Calculated properties

LaLuAl2O6 (space group I-42m), +1.2% biaxial strain in the (100) plane by DFT (PBEsol) -> volume 10.5 Å^3/atom
ScAlN2 (space group R-3m) by PET-OMAD-S+D3(BJ) (machine-learned potential) -> volume 9.5 Å^3/atom
GaC2N (space group P2221, orthorhombic) by DFT (PBEsol) -> volume 8.2 Å^3/atom
rocksalt rubidium bromide by MACE-MPA-0 (machine-learned potential) -> volume 42.8 Å^3/atom [experiment: volume 40.65 Å³/atom (diffraction)]
CsRbZrF6 (space group P3m1, trigonal) by DFT (PBEsol) -> volume 18.4 Å^3/atom
CdMgS2 (space group R3m, rhombohedral) by DFT (PBEsol) -> volume 23.7 Å^3/atom
Pb2TiSnO6 (space group I4mm), +2% uniaxial strain along [100] by SevenNet-l3i5 (machine-learned potential) -> volume 13.6 Å^3/atom
Co3Ag2Cu (space group P3m1, trigonal), (0001) plane strained biaxially by +0.8% by DFT (PBE) -> volume 13.6 Å^3/atom
TlNaO (space group P4/nmm, tetragonal) by DFT (PBE) -> volume 21.7 Å^3/atom
PtNi5 (space group Cmmm), -1% uniaxial strain along [001] by DFT (PBE) -> volume 11.7 Å^3/atom
HfWO5 (space group C2, monoclinic), (100) plane strained biaxially by +1.2% by MACE-MPA-0 (machine-learned potential) -> volume 12.9 Å^3/atom
Ag2CuSn (space group Pmm2, orthorhombic) by DFT-LDA -> volume 16.5 Å^3/atom
rock-salt LiCl (space group Fm-3m), +2% uniaxial strain along [111] by BLYP -> volume 18.1 Å^3/atom [experiment: unstrained LiCl (Fm-3m): volume 17.00 Å³/atom (diffraction)]
Sn5Ge3O8 (space group Cm) by rVV10 -> volume 17.3 Å^3/atom
HgCdSSe (space group P3m1, trigonal) by Stillinger-Weber (force field) -> volume 26.4 Å^3/atom
half-Heusler LuNiBi, (001) plane strained biaxially by -1% by DFT (PBE) -> volume 21.7 Å^3/atom
Ga5AlN6 (space group Cm), +4.5% biaxial strain in the (100) plane by PET-MAD-S 1.6 (machine-learned potential) -> volume 11.9 Å^3/atom
CoNiSi4 (space group P4/mmm, tetragonal), uniaxial strain ε = -0.75% along [100] by MACE-MPA-0 (machine-learned potential) -> volume 13.1 Å^3/atom
SiGe7 (space group P-43m, cubic) by PET-MAD-S 1.6 (machine-learned potential) -> volume 22.5 Å^3/atom
C40 TaSi2 (space group P6222) by PET-OMat-S (machine-learned potential) -> volume 14.7 Å^3/atom [experiment: volume 14.47 Å³/atom (diffraction)]
Ni4AuAgSn4 (space group Pm, monoclinic) by DFT-LDA -> volume 16.1 Å^3/atom
CdPbSSe (space group R3m, rhombohedral) by DFT (PBEsol) -> volume 23.9 Å^3/atom
FePtNi2 (space group Pmmm, orthorhombic) by SevenNet-l3i5 (machine-learned potential) -> volume 12.4 Å^3/atom
zirconium nitride (space group Fm-3m, cubic), external pressure of 10 GPa by PET-OMAD-S (machine-learned potential) -> volume 11.3 Å^3/atom [experiment: ZrN (Fm-3m) at ambient pressure: volume 11.99 Å³/atom (diffraction)]